## ZrZn$_{2}$Ge$_{2}$ (#63)
r2SCAN+rVV10 results
formation energy: -0.4 eV/atom

## CoSn-type NiIn
r2SCAN results
spin polarisation of the current, negative for the minority spin: 0.00 %
lowest plasma frequency of any direction: 2.96 eV
highest plasma frequency of any direction: 7.88 eV
resistivity times mean free path: 13.3 10⁻¹⁶ Ω m²
resistivity times mean free path, along the best axis: 6.1 10⁻¹⁶ Ω m²
resistivity times mean free path, along the worst axis: 33.0 10⁻¹⁶ Ω m²

## lanthanum diselenide (#71)
r2SCAN+rVV10 results
formation energy: -2.0 eV/atom

## ZrMo$_{2}$B$_{2}$ (#127), spin-orbit: if heavy
r2SCAN with the coupling to phonons results
Sommerfeld coefficient γ in r2SCAN, with any correction for spin-orbit coupling: 4.79 mJ/(mol K²)

## Ga$_{4}$SnSb$_{2}$Te (#121)
strained cells' stresses (r2SCAN+rVV10) results
longitudinal modulus, as AMSET was given it: 93 GPa

## Ca2AlCrO5 (Ima2)
r2SCAN results
magnetic moment: 0.0 μB/atom

## AgZn$_{2}$GaSe$_{4}$ (#121)
r2SCAN with the gap of HSE06, with independent particles results
highest principal refractive index at 1550 nm: 2.60

## LuMoO4 (P-1)
r2SCAN+rVV10 results
density: 7.48 g/cm³
energy above competing phases: 77 meV/atom
cohesive energy: 6.51 eV/atom

## TlCu4S3 (P4/mmm), (102) surface
r2SCAN results
surface energy: 0.3 J/m2

## LiGaGe (#186), compare: structure
BEEF-vdW against the same structure relaxed again results
energy in BEEF-vdW above the lower structure in its try's report: 23 meV per atom

## GdFe$_{2}$Ge$_{2}$ (#139)
r2SCAN results
shear modulus: 61 GPa
Young's modulus: 154 GPa

## Gd$_{3}$GaO (#221)
r2SCAN, harmonic results
lowest optical phonon at Γ (negative if imaginary) by r2SCAN: 86 cm⁻¹
highest phonon at Γ without the LO shift by r2SCAN: 412 cm⁻¹
lowest phonon among the waves that double the cell (negative if imaginary) by r2SCAN: 16 cm⁻¹
most imaginary phonon (negative, or 0 if there is none) by r2SCAN: 0 cm⁻¹
top of the phonon spectrum by r2SCAN: 412 cm⁻¹
mean phonon frequency by r2SCAN: 157 cm⁻¹

## AgCrO4 (P-1)
Boltzmann equation in r2SCAN+U results
share of the lattice thermal conductivity that is tunnelling between modes at 300 K by the Boltzmann equation in r2SCAN+U: 11.13 %
mean width of the phonons, as a share of their frequency, at 300 K by the Boltzmann equation in r2SCAN+U: 3.36 %

## A15 V3Si (Pm-3n), (310) surface
PBEsol results
work function: 4.2 eV
experiment: V3Si (A15 (beta-tungsten structure), Pm-3n): work function 4.4 eV ((001) face, previous measurement quoted)

## CsRuSe$_{2}$ (#15), non-spin-polarized
r2SCAN results
volume: 32 Å³/atom

## Mg$_{2}$CdTe$_{3}$ (#44)
r2SCAN+rVV10 results
bulk modulus: 40 GPa